DFT results

At the PBEsol level, WFe2Ni [#123] (+1.6% biaxial strain in the (001) plane) shows a lattice parameter a of 3.667 Å, a unit cell dimension c of 3.442 Å, a ρ of 12.71 g/cm³, a mean distance to the closest neighbouring atom of 2.515 Å, a min. Fe–1NN distance of 2.515 Å and a longest Fe–neighbour distance in the first coordination sphere of 2.593 Å.
At the r2SCAN level, Ti5W3CN3 [#44] (at 4 GPa) shows a lattice parameter a of 6.047 Å, a unit-cell edge length b of 6.958 Å, a unit cell dimension c of 6.973 Å, a ρ of 9.564 g/cm³, a mean distance to the closest neighbouring atom of 2.023 Å and a min. N–1NN distance of 1.993 Å.
At the r2SCAN level, V8CrMo3 [C2/m] (+1% biaxial strain in the (100) plane) shows a lattice parameter a of 8.657 Å, a unit-cell edge length b of 6.099 Å, a unit cell dimension c of 6.645 Å, a ρ of 7.503 g/cm³, a mean distance to the closest neighbouring atom of 2.562 Å and a min. V–1NN distance of 2.534 Å.
At the r2SCAN level, WSiO4 [#109] (Imm2 order) shows a lattice parameter a of 6.121 Å, a unit cell dimension c of 6.057 Å, a ρ of 8.076 g/cm³ and a mean distance to the closest neighbouring atom of 1.788 Å.
According to HSE06, Sr3Pb5O8 [#8] has a lattice parameter a of 10.62 Å, a unit-cell edge length b of 9.993 Å, a unit cell dimension c of 7.618 Å, a ρ of 8.072 g/cm³, a mean distance to the closest neighbouring atom of 2.309 Å and an angle β between the conventional lattice vectors a and c of 133.4 degrees.
According to PBE+U, Li4TiV3O8 [#2] has a lattice parameter a of 5.946 Å, a unit-cell edge length b of 5.962 Å and a unit cell dimension c of 5.989 Å.
According to r2SCAN, pyrochlore Lu2V2O7 (at 6 GPa) has a lattice parameter a of 9.833 Å, a ρ of 7.877 g/cm³, a mean distance to the closest neighbouring atom of 1.976 Å, a min. O–1NN distance of 1.918 Å, a longest O–neighbour distance in the first coordination sphere of 2.129 Å and a volumetric strain of -2.572 %. In the lab, Lu2V2O7 (Fd-3m) at ambient pressure shows a = 9.933 Å (X-ray diffraction).
According to PBEsol, LaNi2S4 [I41/a] (spins alternating (001) planes) has a lattice parameter a of 6.718 Å, a unit cell dimension c of 11.47 Å, a ρ of 4.934 g/cm³ and a mean distance to the closest neighbouring atom of 2.274 Å.
According to PBEsol, CoCuO4 [#109] (at 12 GPa) has a lattice parameter a of 5.947 Å, a unit cell dimension c of 5.785 Å, a ρ of 6.054 g/cm³, a mean distance to the closest neighbouring atom of 1.807 Å, a min. Cu–1NN distance of 1.827 Å and a longest Cu–neighbour distance in the first coordination sphere of 1.915 Å.
According to r2SCAN, MgGeSi2N4 [I-4] has a lattice parameter a of 4.813 Å, a unit cell dimension c of 7.863 Å, a ρ of 3.814 g/cm³ and a mean distance to the closest neighbouring atom of 1.867 Å.
According to HSE06, Ga4Al3P2As5 [#44] (at 1 GPa) has a lattice parameter a of 3.952 Å, a unit-cell edge length b of 3.952 Å, a unit cell dimension c of 39.14 Å, a ρ of 4.327 g/cm³, a mean distance to the closest neighbouring atom of 2.412 Å and a min. P–1NN distance of 2.378 Å.
According to HSE06+D3, O1-nickel dioxide has a lattice parameter a of 2.761 Å, a unit cell dimension c of 4.589 Å, a ρ of 4.971 g/cm³, a mean distance to the closest neighbouring atom of 1.846 Å, a min. Ni–1NN distance of 1.846 Å and a longest Ni–neighbour distance in the first coordination sphere of 1.846 Å.
According to HSE06+D3, C3BrN [#11] (at 8 GPa) has a lattice parameter a of 4.685 Å, a unit-cell edge length b of 5.363 Å, a unit cell dimension c of 5.678 Å, a ρ of 3.092 g/cm³, a mean distance to the closest neighbouring atom of 1.295 Å and a min. C–1NN distance of 1.157 Å.
According to HSE06+D3, C10H4N2S2 [P-1] (-0.5% biaxial strain in the (010) plane) has a lattice parameter a of 3.861 Å, a unit-cell edge length b of 7.537 Å, a unit cell dimension c of 8.102 Å, a ρ of 1.553 g/cm³, a mean distance to the closest neighbouring atom of 1.235 Å and a min. N–1NN distance of 1.158 Å.
At the r2SCAN level, SrPd2Si2 [#129] shows a lattice parameter a of 4.286 Å, a unit cell dimension c of 10.08 Å, a ρ of 6.393 g/cm³, a mean distance to the closest neighbouring atom of 2.635 Å, a min. Sr–1NN distance of 3.275 Å and a longest Sr–neighbour distance in the first coordination sphere of 3.792 Å.
According to r2SCAN, CdIn2SiO6 [#146] (+1.5% uniaxial strain along [0001]) has a lattice parameter a of 5.394 Å, a unit cell dimension c of 26.87 Å, a ρ of 6.859 g/cm³, a mean distance to the closest neighbouring atom of 1.914 Å, a min. In–1NN distance of 2.077 Å and a longest In–neighbour distance in the first coordination sphere of 2.336 Å.
At the PBEsol level, Cr2PtCu [#123] shows a lattice parameter a of 3.603 Å, a unit cell dimension c of 3.898 Å, a ρ of 11.90 g/cm³ and a mean distance to the closest neighbouring atom of 2.548 Å.
At the HSE06 level, ordered Cd0.75Hg0.25S [#160] shows a lattice parameter a of 4.173 Å, a unit cell dimension c of 40.87 Å, a ρ of 5.383 g/cm³ and a mean distance to the closest neighbouring atom of 2.554 Å.
According to PBEsol, Gd2NiZn3 [#25] (+1.5% uniaxial strain along [010]) has a lattice parameter a of 3.451 Å, a unit-cell edge length b of 4.408 Å, a unit cell dimension c of 7.473 Å, a ρ of 8.316 g/cm³, a mean distance to the closest neighbouring atom of 2.634 Å and a min. Ni–1NN distance of 2.495 Å.
According to PBEsol, Ba2SrTi3O9 [Amm2] has a lattice parameter a of 3.935 Å, a unit-cell edge length b of 16.84 Å, a unit cell dimension c of 5.638 Å, a ρ of 5.778 g/cm³, a mean distance to the closest neighbouring atom of 2.062 Å and a min. Ba–1NN distance of 2.749 Å.
At the PBEsol level, SmNiRuGe2 [#119] (at 1.5 GPa) shows a lattice parameter a of 4.004 Å, a unit cell dimension c of 10.48 Å, a ρ of 9.000 g/cm³, a mean distance to the closest neighbouring atom of 2.535 Å, a min. Sm–1NN distance of 3.124 Å and a longest Sm–neighbour distance in the first coordination sphere of 3.297 Å.
At the r2SCAN level, SrSnZnSb2 [#36] shows a lattice parameter a of 4.722 Å, a unit-cell edge length b of 17.26 Å, a unit cell dimension c of 7.344 Å, a ρ of 5.718 g/cm³ and a mean distance to the closest neighbouring atom of 2.929 Å.
According to r2SCAN, Nb4V2Mo3 [#164] (+1% biaxial strain in the (0001) plane) has a lattice parameter a of 4.573 Å, a unit cell dimension c of 8.080 Å, a ρ of 8.641 g/cm³, a mean distance to the closest neighbouring atom of 2.649 Å, a min. Nb–1NN distance of 2.660 Å and a longest Nb–neighbour distance in the first coordination sphere of 2.815 Å.
According to r2SCAN, Hf2Fe2Ir2AlGa [#115] has a lattice parameter a of 4.342 Å, a unit cell dimension c of 12.28 Å, a ρ of 13.62 g/cm³ and a mean distance to the closest neighbouring atom of 2.654 Å.